First-principles data

crystal	space group	case	theory	remark	result	observed
hcp Ag	P63/mmc	neutral H interstitial, 36-atom cell	GGA-PBEsol	doubtful	density of states within about 0.4 eV of the Fermi level 0.260 states/eV per atom	-
TaSi3C2Ge2	Cm	-	GGA-PBEsol	-	lattice constant a 9.909 Å; lattice constant b 2.997 Å; lattice constant c 7.702 Å	-
monoclinic hafnium niobium carbide HfNb2C3	C2/m	-	GGA-PBE	-	density of states within about 0.4 eV of the Fermi level 0.323 states/eV per atom	-
Ga2Al4TeSe5	-	sheet	HSE06 hybrid DFT	-	theoretical band gap 2.8 eV	-
B2 NiAl	Pm-3m	(110) surface, 8.1 Å film	AM05	-	work function 4.6 eV	work function = 4.81 eV (CsCl structure (B2), (110) face, photoemission low-energy cutoff)
(11-20) rhombohedral ordered PbSe0.5Te0.5 surface	R-3m	4.4 Å film	GGA-PBE	-	theoretical smallest direct gap 1.351 eV	bulk PbSe0.5Te0.5 (alloy, Fm-3m): band gap = 0.3 eV (300 K, optical gap)
trigonal titanium palladium germanide TiPdGe	P31m	neutral germanium vacancy (V_Ge) (next to 6 Pd and 3 Ti), 27-atom cell	r2SCAN meta-GGA	-	density of states within about 0.4 eV of the Fermi level 0.614 states/eV per atom	-
Fe3Al	Fm-3m	(110) surface, 8.1 Å film	MEAM (force field)	-	surface energy 2.1 J/m²	-
rhombohedral scandium indium aluminum oxide ScInAl2O6	R3	neutral indium vacancy (V_In), 40-atom cell, from the pure elements	GGA-PBE	doubtful: it includes the strain energy of another functional's geometry	formation energy 7.4 eV	-
In2AlNP2	P3m1	(11-20) surface, 7.7 Å film	GGA-PBEsol	-	mean distance to the nearest neighbour 2.231 Å; distance between the film's outermost nuclei 6.820 Å; shortest distance between two atoms 2.077 Å	-
FeAs4	C2/c	-	r2SCAN meta-GGA	doubtful: it includes the strain energy of another functional's geometry	formation energy -0.1 eV per atom	-
Mg3ZnO4	R-3m	neutral Zn vacancy, 32-atom cell	GGA-PBEsol	-	net spin moment of the cell 2 μB; largest spin moment on one atom 0.201 μB	-